EuCu (No. 221) | PBE | ⟨vF⟩: 2.990 10⁵ m/s | max. atomic spin moment ms: 6.571 μ_B
TiHf2NbO8 (P2), +1.5% uniaxial strain along [010], other dimensions held | r²SCAN | total magnetic moment per atom: 0.08 Bohr magnetons per atom
PdNiIn3 (No. 156), -0.75% uniaxial strain along [0001] | PBEsol | lattice parameter along the a axis: 4.449 Å | lattice parameter c: 5.385 Å | ρ: 9.168 g/cm3 | mean nearest-neighbour distance: 2.670 Å | shortest In nearest-neighbour distance: 2.648 Å | first-shell In bond distance (max.): 3.294 Å
TiNbO4 (No. 115) | r²SCAN | near-Fermi-level density of states (DOS, window half-width ≈ 0.2 eV): 0.557 states/eV per atom | spin polarisation of the electronic states near the Fermi level: 97.13 % | max. atomic spin moment ms: 0.421 μ_B
cesium triiodide (No. 139) | MACE-MPA-0 (machine-learned potential) (remark: doubtful: it relaxed to a cell whose proportions differ from the given one's by over 8%) | atomic volume: 49.8 Å^3/atom; vs experiment: CsI3 (Pnma): volume = 47.45 Å³/atom (diffraction)
SnSiS (P4/nmm) | PBE (remark: doubtful: it relaxed to a cell whose proportions differ from the given one's by over 8%) | atomic volume: 22.4 Å^3/atom
cubic potassium hexafluorosilicate | PBE | lattice parameter along the a axis: 8.283 Å | ρ: 2.574 g/cm3 | mean nearest-neighbour distance: 1.991 Å | shortest Si nearest-neighbour distance: 1.717 Å | first-shell Si bond distance (max.): 1.717 Å; vs experiment: a = 8.19 Å (J1_1 (K2PtCl6 type), diffraction), density = 2.719 g/cm³ (hieratite, from unit cell, X-ray)
InGaNAs (No. 160) | WC | atomic volume: 19.3 Å^3/atom
Ti4VCN4 (No. 71) | GFN1-xTB (tight binding) | atomic volume: 8.7 Å^3/atom
SnSiO4 (No. 51) | LDA | atomic volume: 22.2 Å^3/atom
hcp tin (No. 194) | r²SCAN | near-Fermi-level density of states (DOS, window half-width ≈ 0.2 eV): 0.476 states/eV per atom | ⟨vF⟩: 13.50 10⁵ m/s | relative energy (diamond lattice taken as zero): 231.4 meV atom⁻¹
SbTaCl8 (No. 3) | HSE03 | computed bandgap: 2.59 eV
ScInAlN3 (I4mm) | PET-MAD-S 1.6+D3(BJ) (machine-learned potential) | enthalpy of formation: -1.14 eV atom⁻¹
ZrSnS4, ultrathin sheet | PBE | average in-plane Young's modulus Y2D: 57.14 N/m
CdMnTe2 (No. 156) | SevenNet-0 (machine-learned potential) (remark: not the ground state) | C44: 6.90 GPa
CaCdCr2O6 (No. 26) | PBE+U | atomic volume: 10.9 Å^3/atom